Calculated properties

At the r2SCAN, of the electrons alone, at long wavelengths level, hafnium zirconate (P-1, triclinic) shows a linear birefringence of 0.091 and a refractive index of 2.168.
At the r²SCAN level, Ir (C2/m) shows a ΔE_f of 0.23 eV per atom.
At the HSE06 level, indium antimonate (P2_1/c, monoclinic) shows a calculated smallest direct band-gap energy E_g,dir of 2.81 eV and a calculated E_g^SOC of 2.81 eV.
At the r²SCAN level, Nb4CuC2 (P6_3/mmc, hexagonal) shows a ΔE_f of -0.38 eV per atom.
According to r²SCAN, Cs3SbO3(O2) (P2_12_12_1, orthorhombic) (treated as non-magnetic) has a ΔE_f of -1.44 eV per atom.
At the r2SCAN+rVV10 level, neutral Va_Ag in Na4Ag2MnCl8 (C2/m, monoclinic) shows a vacancy-induced change in total magnetic moment of 0.00 Bohr magnetons.
According to r2SCAN+rVV10, Ta2Pt3Se4S4 (Pbam) has a ΔE_f of -0.76 eV per atom.
At the r2SCAN+rVV10 level, SiSe2 (I-42d) shows a crystallographic density D_x of 4.03 g/cc, a formation energy with respect to competing phases of -500 meV atom⁻¹ and an E_coh per atom of 3.91 eV per atom. Measurements on SiSe2 (Ibam) find a density of 3.65 g/cm³. Measurements on SiSe2 (phase not stated) find a cohesive energy of 3.61 eV per atom (heats of formation).
At the r²SCAN level, CsPd9Ag6S2 (P-3) shows a V/N of 19.2 Å3/atom.
At the r²SCAN level, BaSi2 (P6/mmm) shows a magnetization M of 0.00 μB per atom.
According to B3LYP, PrCu16Zn7AlGe7S32 (Cm) has a crystallographic density D_x of 4.09 g/cc and a formation energy with respect to competing phases of 22 meV atom⁻¹.
At the r²SCAN level, FeAl7Nb8O32 (Pm, monoclinic) shows a magnetization M of 0.00 μB per atom.
At the r²SCAN level, Hf4Ta4GeSi8As3SeS3 (P4mm, tetragonal) shows an area-averaged γ of the equilibrium crystal shape (ECS) of 0.62 J m-2, a percentage of total facet area from the dominant form in the equilibrium morphology of 74 %, a Wulff shape flatness of 5.8, a crystal elongation from the Wulff construction of 1, a degree of sphericity of the equilibrium crystal habit of 0.58 and a ΔE_f (5 nm particle) of -0.717 eV per atom.
According to r²SCAN, SrHfN2 (P4/nmm, tetragonal) has a crystallographic density D_x of 7.33 g/cc, a formation energy with respect to competing phases of -93 meV atom⁻¹ and an E_coh per atom of 6.05 eV per atom.
According to r2SCAN+rVV10, MgBe2Te3 (Cmc2_1, orthorhombic) has a V/N of 25.7 Å3/atom.
At the r²SCAN level, Ca3ScAlSiS8 (Pc, monoclinic) shows a ΔE_f of -1.86 eV per atom.
At the r²SCAN level, the (001) facet of Mo2PdB2 (Pmmn, orthorhombic) shows a work function of 4.75 eV.
According to r2SCAN+rVV10, the (3-1-24) surface of Pb13TcS14 (R-3) has a surface energy per unit area of 0.42 J m-2.
According to G0W0 with spin-orbit coupling, ilmenite zinc tin trioxide has a calculated energy band gap of 3.74 eV. In the lab, it shows an optical gap of 3.7 eV (at an unstated temperature, by optical absorption).
According to r²SCAN, Zr6Os4Hg3 (I4/mmm, tetragonal) has a magnetization M of 0.00 μB per atom.
At the r²SCAN level, Zr2InCSb (R3m) shows an area-averaged γ of the equilibrium crystal shape (ECS) of 0.74 J m-2, a percentage of total facet area from the dominant form in the equilibrium morphology of 53 %, a Wulff shape flatness of 2.37, a crystal elongation from the Wulff construction of 1 and a ΔE_f (5 nm particle) of -0.520 eV per atom.
At the r²SCAN level, Sr3Nb4O12 (Cmmm, orthorhombic) shows a ΔE_f of -3.13 eV per atom.
At the r²SCAN level, the (10-11) surface of PdW2N3 (P-6m2) shows a surface energy per unit area of 2.27 J m-2.
According to HSE06, Pd2Sc23Ga7O48 (P1, triclinic) has a largest site-resolved magnetic moment of 1.31 Bohr magnetons and a J_s of 0.03 T.
According to r2SCAN+rVV10, NaLaSe2 (I4_1/amd, tetragonal) has a compression modulus of 44 GPa.
According to r²SCAN, Ti9O2N8 (C2/m, monoclinic) has a compression modulus of 259 GPa.
At the r²SCAN level, L12 LiAl3 shows a crystallographic density D_x of 2.28 g/cc, a formation energy with respect to competing phases of 12 meV atom⁻¹, an E_coh per atom of 3.17 eV per atom and a total DOS at the Fermi energy of 0.30 per eV per atom.
According to HSEsol, Ag4Cd8In4TeSe15 (Pm, monoclinic) has a V/N of 27.9 Å3/atom.
At the r²SCAN level, P_S in Li5Ba6Cu5CdGe4Si2S24 (P1, triclinic) shows a RT width of the acceptor PL band of 0.29 eV.
At the the study of doping limits (r2SCAN, against HSE06's band edges) level, Ca8Ta16O31 (Pm) shows a p-type doping limit above the VBM of -1.14 eV and a CBM energy minus n-type Fermi-level pinning energy of 1.51 eV.
According to r2SCAN+rVV10, the (01-12) facet of Sr3TeS2 (P-3m1, trigonal) has a surface energy per unit area of 0.48 J m-2.
According to r²SCAN, the (001) facet of molybdenum monocarbide (Immm, orthorhombic) (slab: large) has a ΔE_H2O* (r2SCAN) of -0.29 eV.